Calculated properties

r2SCAN+SOC run on Sr2CoPt3Si4 (P-4m2, tetragonal) finished: density of states within about 0.2 eV of the Fermi level = 0.435 states/eV per atom, largest spin moment on one atom = 1.203 μB, largest orbital moment on one atom, in size = 0.018 μB
AM05 run on FeV2InN (P4/mmm, tetragonal), at the lattice parameters of FeCo2InN finished: density of states within about 0.2 eV of the Fermi level = 0.921 states/eV per atom, spin polarisation near the Fermi level = -5.01 %, largest spin moment on one atom = 1.417 μB
PBEsol run on Al3NbMo4 (P4/mmm, tetragonal), -1.5% biaxial (100) strain at constant perpendicular cell length finished: density of states within about 0.2 eV of the Fermi level = 0.618 states/eV per atom, energy relative to the unstrained cell = 11.00 meV/atom, mean in-plane stress, positive in tension = -7.512 GPa
r2SCAN run on V5Al4 (I4/mmm, tetragonal), under biaxial strain of +1% in the (110) plane finished: density of states within about 0.2 eV of the Fermi level = 0.528 states/eV per atom, energy relative to the unstrained cell = 2.156 meV/atom, mean in-plane stress, positive in tension = 2.517 GPa
r2SCAN run on TiNiCu2 (P2_1/m, monoclinic), +1% biaxial (001) strain at constant perpendicular cell length finished: density of states within about 0.2 eV of the Fermi level = 0.602 states/eV per atom, energy relative to the unstrained cell = 2.884 meV/atom, mean in-plane stress, positive in tension = 3.625 GPa
PBEsol run on Y4SnTe4 (C2/m), +1.5% biaxial strain in the (100) plane, other dimensions held finished: density of states within about 0.2 eV of the Fermi level = 0.149 states/eV per atom, energy relative to the unstrained cell = 3.435 meV/atom, mean in-plane stress, positive in tension = 1.257 GPa
r2SCAN run on W3Si4 (I4/mmm, tetragonal) finished: density of states within about 0.2 eV of the Fermi level = 0.169 states/eV per atom
HSE06 run on YAg3Sb2 (P-3m1, trigonal) finished: density of states within about 0.2 eV of the Fermi level = 0.033 states/eV per atom
HSEsol run on HfPd2In (P4/mmm, tetragonal), +1.5% [100] uniaxial strain, lateral dimensions fixed finished: density of states within about 0.2 eV of the Fermi level = 0.348 states/eV per atom, mean Fermi velocity = 5.337 10⁵ m/s, energy relative to the unstrained cell = 2.192 meV/atom, uniaxial stress, positive in tension = 2.664 GPa
TM run on Ta5Se4 (I4/m) finished: density of states within about 0.2 eV of the Fermi level = 0.499 states/eV per atom
r2SCAN run on rutile-type chromium dioxide (remark: not the ground state) finished: density of states within about 0.2 eV of the Fermi level = 0.375 states/eV per atom, largest spin moment on one atom = 1.714 μB
PBEsol run on Lu3Ru2Zn4 (C2/m) finished: density of states within about 0.2 eV of the Fermi level = 0.487 states/eV per atom, shear modulus (Hill average) = 36.51 GPa, Young's modulus (Hill average) = 97.50 GPa, Poisson's ratio (Hill average) = 0.335, longitudinal speed of sound in a polycrystal = 3.766 km/s, transverse speed of sound in a polycrystal = 1.875 km/s
r2SCAN run on Rh2RuAl4 (R3m), +2% biaxial strain in the (0001) plane, other dimensions held (remark: doubtful: the average over energy may be far from the value at the Fermi level itself, and can even change the other way) finished: density of states within about 0.2 eV of the Fermi level = 0.685 states/eV per atom
PBEsol run on TiCu2Al (P63/mmc), -1.5% biaxial strain in the (0001) plane finished: density of states within about 0.2 eV of the Fermi level = 0.451 states/eV per atom, energy relative to the unstrained cell = 6.837 meV/atom, mean in-plane stress, positive in tension = -5.019 GPa
HSE06 run on CrB-type scandium monosilicide (Cmcm, orthorhombic), +3% biaxial (100) strain at constant perpendicular cell length finished: density of states within about 0.2 eV of the Fermi level = 0.401 states/eV per atom, mean Fermi velocity = 5.986 10⁵ m/s
HISS run on SbBSe (R-3m, rhombohedral) finished: density of states within about 0.2 eV of the Fermi level = 0.096 states/eV per atom
r2SCAN+rVV10 run on Ge3S2Te4 (P3m1, trigonal), at p = 3 GPa finished: density of states within about 0.2 eV of the Fermi level = 0.559 states/eV per atom
rev-vdW-DF2 run on YSc2Sn4 (Immm, orthorhombic) finished: density of states within about 0.2 eV of the Fermi level = 0.515 states/eV per atom
r2SCAN run on VCo3Pd2 (C2/m, monoclinic) (remark: doubtful) finished: density of states within about 0.2 eV of the Fermi level = 0.798 states/eV per atom, spin polarisation near the Fermi level = -57.48 %, largest spin moment on one atom = 1.795 μB
PBEsol run on TiCu2Ga (Fm-3m, cubic) finished: density of states within about 0.2 eV of the Fermi level = 0.404 states/eV per atom, mean Fermi velocity = 5.148 10⁵ m/s, shear modulus (Hill average) = 51.31 GPa, Young's modulus (Hill average) = 138.7 GPa, elastic constant C11 = 178.5 GPa, elastic constant C12 = 143.6 GPa
PBEsol run on Hf4ZrBN4 (I4/m, tetragonal) finished: density of states within about 0.2 eV of the Fermi level = 0.249 states/eV per atom
HSE06 run on TaW2Ti4Cu2 (C2/m, monoclinic) finished: density of states within about 0.2 eV of the Fermi level = 0.713 states/eV per atom
HSE06 run on Zr2IrAu (Pmc2_1, orthorhombic), at the lattice parameters of Zr2NiAu finished: density of states within about 0.2 eV of the Fermi level = 0.446 states/eV per atom
optB88-vdW run on BaYZn2Ga2 (P-3m1, trigonal) finished: density of states within about 0.2 eV of the Fermi level = 0.442 states/eV per atom
vdW-DF3-opt1 run on V2MoGe2 (P4/mbm, tetragonal) finished: density of states within about 0.2 eV of the Fermi level = 0.921 states/eV per atom
PBEsol run on shandite-type Co3Sn2S2 finished: density of states within about 0.2 eV of the Fermi level = 0.530 states/eV per atom, spin polarisation near the Fermi level = 28.64 %, largest spin moment on one atom = 0.315 μB [measured: ordered moment 0.3 μB (rhombohedral shandite, for Co, earlier transport measurements as cited)]
PBEsol run on Hf3Sn (Cmcm) finished: density of states within about 0.2 eV of the Fermi level = 0.737 states/eV per atom
SG4 run on AlGa3Te6 (R-3, rhombohedral) finished: density of states within about 0.2 eV of the Fermi level = 0.400 states/eV per atom
BEEF-vdW run on Nb3MoRu2 (P4/mmm), +1% biaxial strain in the (001) plane finished: density of states within about 0.2 eV of the Fermi level = 0.848 states/eV per atom, energy relative to the unstrained cell = 3.434 meV/atom, mean in-plane stress, positive in tension = 3.732 GPa
LDA run on Ir3AgCu2 (P3m1, trigonal) finished: density of states within about 0.2 eV of the Fermi level = 0.838 states/eV per atom
mBEEF run on In2Al2PAs3 (Cmmm, orthorhombic), at p = 2 GPa finished: density of states within about 0.2 eV of the Fermi level = 0.424 states/eV per atom
optPBE-vdW run on NiAuPd3Al (P-6m2, hexagonal) finished: density of states within about 0.2 eV of the Fermi level = 0.497 states/eV per atom